Computed values

compound	symmetry	case	method	remark	result	measured
HfSn3SSe7	P3m1	+2.4% equibiaxial strain in (0001), other strain components zero	r²SCAN+D3(BJ)	-	softest optical mode frequency at q = 0 (negative if unstable) 13.15 1/cm	-
K2ThAu2Te4	C2/m	-	PET-MAD-S 1.6 (machine-learned potential)	-	heat of formation -1.04 eV/atom	-
MnP-type WP	Pnma	-	PBEsol	-	electrical resistivity at 300 K 34.7 uOhm cm	resistivity 40 μΩ cm (orthorhombic MnP-type (B31), single crystal, 295 K, four-probe resistivity)
LiGaGe-type LiZnSb	-	-	HSE06	-	calculated direct band gap 1.065 eV	-
Ba2SrAl2As4	C2/m	-	r2SCAN	-	calculated electronic band gap 0.55 eV	-
ZnZrF6	R-3	-1.6% uniaxial strain along [0001]	HSE06	-	calculated electronic band gap 8.75 eV	-
Si4GeSn3	R3m	(0001) in-plane biaxial strain of -1%	LDA	-	density of electronic states g(E) within roughly 0.2 eV on either side of the Fermi level 0.207 states/eV per atom	-
MgZnSeS	P1	-	PBEsol	without LO-TO splitting	highest Γ-point phonon frequency 349 1/cm	-
ScAu4Al	F-43m	-	HSE06	-	density of electronic states g(E) within roughly 0.2 eV on either side of the Fermi level 0.157 states/eV per atom; Hill-averaged shear modulus GH 38.95 GPa; VRH Young's modulus 106.1 GPa; elastic modulus C11 160.9 GPa; elastic modulus C12 112.0 GPa; elastic modulus C44 53.23 GPa	-
B3N2As	I-4m2	-	r2SCAN	-	average volume per atom 8.2 A^3/atom	-
TiPtAu	I4mm	-	HSE06	doubtful: it includes the strain energy of another functional's geometry	heat of formation -0.82 eV/atom	-
Pt4GeSi	P4/mmm	-	LDA	-	density of electronic states g(E) within roughly 0.2 eV on either side of the Fermi level 0.278 states/eV per atom	-
Rb2PdF3Cl	Amm2	-	r²SCAN+D3(BJ)-ATM	-	softest optical mode frequency at q = 0 (negative if unstable) 70.23 1/cm; one-third of the trace of the high-frequency dielectric tensor 2.470; long-wavelength refractive index n∞ averaged over polarisation directions 1.572	-
SrCaAuAs	F-43m	on the lattice of SrCaAuSb	N12-SX	-	calculated direct band gap 0.531 eV	-
ZnHfBi	P4/nmm	-	PET-OMat-S (machine-learned potential)	-	incompressibility 66 GPa	-
Ge3Si	R3m	-	HSE06	-	calculated direct band gap 1.124 eV	-
La2RuRhGe2	P-4m2	-	PBEsol	-	calculated electronic band gap 0.00 eV	-
Mg4AuSn	I422	-	PET-OMat-S (machine-learned potential)	-	heat of formation -0.22 eV/atom	-
CaLa2O4	Fd-3m	-	r2SCAN	-	softest optical mode frequency at q = 0 (negative if unstable) 46.94 1/cm; one-third of the trace of the high-frequency dielectric tensor 3.621; long-wavelength refractive index n∞ averaged over polarisation directions 1.903; double refraction (ne − no) 0.000	-
Zr2SSe2Te	P3m1	on the lattice of Sn2SSe2Te	rVV10	without LO-TO splitting	highest Γ-point phonon frequency 268 1/cm	-
α-quartz SiO2	P3221	+2.25% shear strain between [1-100] and [0001]	PET-OMAD-S (machine-learned potential)	-	strain energy per atom 1.111 meV per atom; shearing stress 1.231 GPa	-
CaLaPdZn	Amm2	-	PBEsol	-	average volume per atom 24.7 A^3/atom	-
Ga2S3	Imm2	-	r2SCAN	-	Debye temperature (elastic) 318.2 K	-
Ti4NiGaC2	P-6m2	-	HSE12s	-	average volume per atom 12.7 A^3/atom	-